Compound, Symmetry, Theory, Result, experiment
LiNiAsO4, Imma, "a learned potential, quasi-harmonic to first order, on a structure that the potential relaxed and DFT didn't", mean linear thermal expansivity at 300 K calculated with a machine-learned force field (MLFF) 9.5 ppm/K; linear thermal expansivity α averaged over 300–1000 K with a machine-learned force field 11.5 ppm/K; average Grüneisen parameter at 300 K from a machine-learning potential 1.34; (∂P/∂T)_V at 300 K from a machine-learned interatomic potential 4.18 MPa/K; a-axis CTE at 300 K (MLIP) 15.2 ppm/K; linear thermal expansivity parallel to b at T = 300 K (machine-learned force field) 7.1 ppm/K, -
silver aluminum oxide (AgAlO2), R-3m, "a learned potential, quasi-harmonic to first order, on a structure that the potential relaxed and DFT didn't", mean linear thermal expansivity at 300 K calculated with a machine-learned force field (MLFF) 7.2 ppm/K; linear thermal expansivity α averaged over 300–1000 K with a machine-learned force field 8.9 ppm/K; average Grüneisen parameter at 300 K from a machine-learning potential 1.34; (∂P/∂T)_V at 300 K from a machine-learned interatomic potential 3.69 MPa/K; a-axis CTE at 300 K (MLIP) 8.8 ppm/K; linear thermal expansivity parallel to b at T = 300 K (machine-learned force field) 8.8 ppm/K, -
Al4B6O15, R3, "a learned potential, quasi-harmonic to first order, on a structure that the potential relaxed and DFT didn't", mean linear thermal expansivity at 300 K calculated with a machine-learned force field (MLFF) 3.8 ppm/K; linear thermal expansivity α averaged over 300–1000 K with a machine-learned force field 5.5 ppm/K; average Grüneisen parameter at 300 K from a machine-learning potential 0.51; (∂P/∂T)_V at 300 K from a machine-learned interatomic potential 1.17 MPa/K; a-axis CTE at 300 K (MLIP) 5.6 ppm/K; linear thermal expansivity parallel to b at T = 300 K (machine-learned force field) 5.6 ppm/K, -
B3 aluminium antimonide, -, "a learned potential, quasi-harmonic to first order, on a structure that the potential relaxed and DFT didn't", mean linear thermal expansivity at 300 K calculated with a machine-learned force field (MLFF) 4.3 ppm/K; linear thermal expansivity α averaged over 300–1000 K with a machine-learned force field 4.9 ppm/K; average Grüneisen parameter at 300 K from a machine-learning potential 0.58; (∂P/∂T)_V at 300 K from a machine-learned interatomic potential 0.75 MPa/K; a-axis CTE at 300 K (MLIP) 4.3 ppm/K; linear thermal expansivity parallel to b at T = 300 K (machine-learned force field) 4.3 ppm/K, "linear thermal expansion coefficient = 3.7 10⁻⁶/K (zincblende, 300 K), Grüneisen parameter = 0.6 (high-temperature value, thermal expansion), linear thermal expansion coefficient = 4.2 10⁻⁶/K (300 K)"
YPtSbO6, P312, "a learned potential, quasi-harmonic to first order, on a structure that the potential relaxed and DFT didn't", mean linear thermal expansivity at 300 K calculated with a machine-learned force field (MLFF) 3.3 ppm/K; linear thermal expansivity α averaged over 300–1000 K with a machine-learned force field 4.4 ppm/K; average Grüneisen parameter at 300 K from a machine-learning potential 0.66; (∂P/∂T)_V at 300 K from a machine-learned interatomic potential 1.58 MPa/K; a-axis CTE at 300 K (MLIP) 2.3 ppm/K; linear thermal expansivity parallel to b at T = 300 K (machine-learned force field) 2.3 ppm/K, -
Cs2HgPdF6, Fm-3m, "a learned potential, quasi-harmonic to first order, on a structure that the potential relaxed and DFT didn't", mean linear thermal expansivity at 300 K calculated with a machine-learned force field (MLFF) 12.1 ppm/K; linear thermal expansivity α averaged over 300–1000 K with a machine-learned force field 13.2 ppm/K; average Grüneisen parameter at 300 K from a machine-learning potential 1.19; (∂P/∂T)_V at 300 K from a machine-learned interatomic potential 2.59 MPa/K; a-axis CTE at 300 K (MLIP) 12.1 ppm/K; linear thermal expansivity parallel to b at T = 300 K (machine-learned force field) 12.1 ppm/K, -
Cr3Tc2C4, R3m, "a learned potential, quasi-harmonic to first order, on a structure that the potential relaxed and DFT didn't", mean linear thermal expansivity at 300 K calculated with a machine-learned force field (MLFF) 5.0 ppm/K; linear thermal expansivity α averaged over 300–1000 K with a machine-learned force field 6.3 ppm/K; average Grüneisen parameter at 300 K from a machine-learning potential 1.54; (∂P/∂T)_V at 300 K from a machine-learned interatomic potential 4.78 MPa/K; a-axis CTE at 300 K (MLIP) 5.3 ppm/K; linear thermal expansivity parallel to b at T = 300 K (machine-learned force field) 5.3 ppm/K, -
Si5As2, Cmcm, "a learned potential, quasi-harmonic to first order, on a structure that the potential relaxed and DFT didn't", mean linear thermal expansivity at 300 K calculated with a machine-learned force field (MLFF) 3.3 ppm/K; linear thermal expansivity α averaged over 300–1000 K with a machine-learned force field 4.1 ppm/K; average Grüneisen parameter at 300 K from a machine-learning potential 0.33; (∂P/∂T)_V at 300 K from a machine-learned interatomic potential 0.54 MPa/K; a-axis CTE at 300 K (MLIP) 2.5 ppm/K; linear thermal expansivity parallel to b at T = 300 K (machine-learned force field) 3.8 ppm/K, -
Sr4Re6O19, I23, "a learned potential, quasi-harmonic to first order, on a structure that the potential relaxed and DFT didn't", mean linear thermal expansivity at 300 K calculated with a machine-learned force field (MLFF) 4.8 ppm/K; linear thermal expansivity α averaged over 300–1000 K with a machine-learned force field 5.9 ppm/K; average Grüneisen parameter at 300 K from a machine-learning potential 0.77; (∂P/∂T)_V at 300 K from a machine-learned interatomic potential 1.83 MPa/K; a-axis CTE at 300 K (MLIP) 4.8 ppm/K; linear thermal expansivity parallel to b at T = 300 K (machine-learned force field) 4.8 ppm/K, -
HfVCo, Imma, "a learned potential, quasi-harmonic to first order, on a structure that the potential relaxed and DFT didn't", mean linear thermal expansivity at 300 K calculated with a machine-learned force field (MLFF) 8.0 ppm/K; linear thermal expansivity α averaged over 300–1000 K with a machine-learned force field 8.4 ppm/K; average Grüneisen parameter at 300 K from a machine-learning potential 1.52; (∂P/∂T)_V at 300 K from a machine-learned interatomic potential 3.96 MPa/K; a-axis CTE at 300 K (MLIP) 6.2 ppm/K; linear thermal expansivity parallel to b at T = 300 K (machine-learned force field) 8.8 ppm/K, -
tantalum orthoborate (TaBO4), I41/amd, "a learned potential, quasi-harmonic to first order, on a structure that the potential relaxed and DFT didn't", mean linear thermal expansivity at 300 K calculated with a machine-learned force field (MLFF) 2.7 ppm/K; linear thermal expansivity α averaged over 300–1000 K with a machine-learned force field 4.1 ppm/K; average Grüneisen parameter at 300 K from a machine-learning potential 0.85; (∂P/∂T)_V at 300 K from a machine-learned interatomic potential 2.36 MPa/K; a-axis CTE at 300 K (MLIP) 2.7 ppm/K; linear thermal expansivity parallel to b at T = 300 K (machine-learned force field) 2.7 ppm/K, -
MgAs4, P21/c, "a learned potential, quasi-harmonic to first order, on a structure that the potential relaxed and DFT didn't", mean linear thermal expansivity at 300 K calculated with a machine-learned force field (MLFF) 9.3 ppm/K; linear thermal expansivity α averaged over 300–1000 K with a machine-learned force field 9.9 ppm/K; average Grüneisen parameter at 300 K from a machine-learning potential 0.88; (∂P/∂T)_V at 300 K from a machine-learned interatomic potential 1.47 MPa/K, -
YBO3, R-3c, "a learned potential, quasi-harmonic to first order, on a structure that the potential relaxed and DFT didn't", mean linear thermal expansivity at 300 K calculated with a machine-learned force field (MLFF) 2.1 ppm/K; linear thermal expansivity α averaged over 300–1000 K with a machine-learned force field 3.2 ppm/K; average Grüneisen parameter at 300 K from a machine-learning potential 0.39; (∂P/∂T)_V at 300 K from a machine-learned interatomic potential 0.90 MPa/K; a-axis CTE at 300 K (MLIP) -2.2 ppm/K; linear thermal expansivity parallel to b at T = 300 K (machine-learned force field) -2.2 ppm/K, -
SiB2S3, Im-3, "a learned potential, quasi-harmonic to first order, on a structure that the potential relaxed and DFT didn't", mean linear thermal expansivity at 300 K calculated with a machine-learned force field (MLFF) 1.1 ppm/K; linear thermal expansivity α averaged over 300–1000 K with a machine-learned force field 2.5 ppm/K; average Grüneisen parameter at 300 K from a machine-learning potential 0.080; (∂P/∂T)_V at 300 K from a machine-learned interatomic potential 0.10 MPa/K; a-axis CTE at 300 K (MLIP) 1.1 ppm/K; linear thermal expansivity parallel to b at T = 300 K (machine-learned force field) 1.1 ppm/K, -